Simulation summary

At the HSE06 level, MgAl₂GeN₄ [Pmn2₁] shows a calculated E_g (direct) of 4.87 eV, a crystal density of 3.90 g/cm³ and an E_hull (compound itself excluded from the hull) of 6 meV atom⁻¹.
At the HSE06 level, Ca₃Si₂O₇ [P2₁/c] shows a calculated E_g (direct) of 6.17 eV.
In the lab, In2Ge2O7 (C2/m) shows a band gap of 4.43 eV. At the HSE06 level, thortveitite-type In2Ge2O7 [C2/m] shows a calculated E_g (direct) of 3.89 eV, a crystal density of 5.67 g/cm³ and an E_hull (compound itself excluded from the hull) of -27 meV atom⁻¹.
According to HSE06, CsS3Br2 [P-1] has a calculated E_g (direct) of 2.88 eV.
At the HSE06 level, SrCaCl₂F₂ [P4/nmm] shows a calculated E_g (direct) of 6.95 eV.
At the HSE06 level, Mg₂SeS [P4̄m2] shows a calculated E_g (direct) of 3.86 eV and a calculated electronic band gap E_g with SOC included of 3.75 eV.
According to HSE06, MnO [I4̄m2] has a calculated E_g (direct) of 1.95 eV.
At the HSE06 level, Mn2Fe3Cr(PO4)6 [P1] shows a calculated E_g (direct) of 2.20 eV, a crystal density of 3.52 g/cm³ and an E_hull (compound itself excluded from the hull) of 58 meV atom⁻¹.
According to HSE06, MgGa2GeN4 [I-42m] has a calculated E_g (direct) of 3.43 eV and a calculated electronic band gap E_g with SOC included of 3.43 eV.
At the HSE06 level, Ba₃In₂O₅F₂ [I4/mmm] shows a calculated E_g (direct) of 4.30 eV.
According to HSE06, Gd₂Ni₂O₅ [P4/mmm] has a calculated E_g (direct) of 2.66 eV, a crystal density of 8.17 g/cm³ and an E_hull (compound itself excluded from the hull) of 289 meV atom⁻¹.
At the HSE06 level, MgInF₅ [C2/c] shows a calculated E_g (direct) of 7.14 eV and a calculated electronic band gap E_g with SOC included of 7.14 eV.
At the HSE06 level, Be2SnSiP4 [I-4] shows a calculated E_g (direct) of 1.89 eV, a crystal density of 3.31 g/cm³ and an E_hull (compound itself excluded from the hull) of 23 meV atom⁻¹.
As measured, LiGe2N3 (Cmc21) has a band gap of 4.16 eV. According to HSE06, LiGe₂N₃ [Cmc2₁] has a calculated E_g (direct) of 4.38 eV.
In experiments on CaZnOS (P63mc), the optical gap is 4.5 eV (the peak of the host exciton's band, not its onset, at 10 K, by luminescence excitation spectroscopy, on a powder). At the HSE06 level, CaZnOS [P6₃mc] shows a calculated E_g (direct) of 4.04 eV.
Experimentally, Bi3SbO7 (P-1) has a band gap of 2.71 eV (powder, UV-vis diffuse reflectance). At the r2SCANh level, Bi3SbO7 [P-1] shows a calculated E_g (direct) of 3.69 eV, a calculated electronic band gap E_g with SOC included of 3.33 eV, a crystal density of 8.70 g/cm³ and an E_hull (compound itself excluded from the hull) of -9 meV atom⁻¹.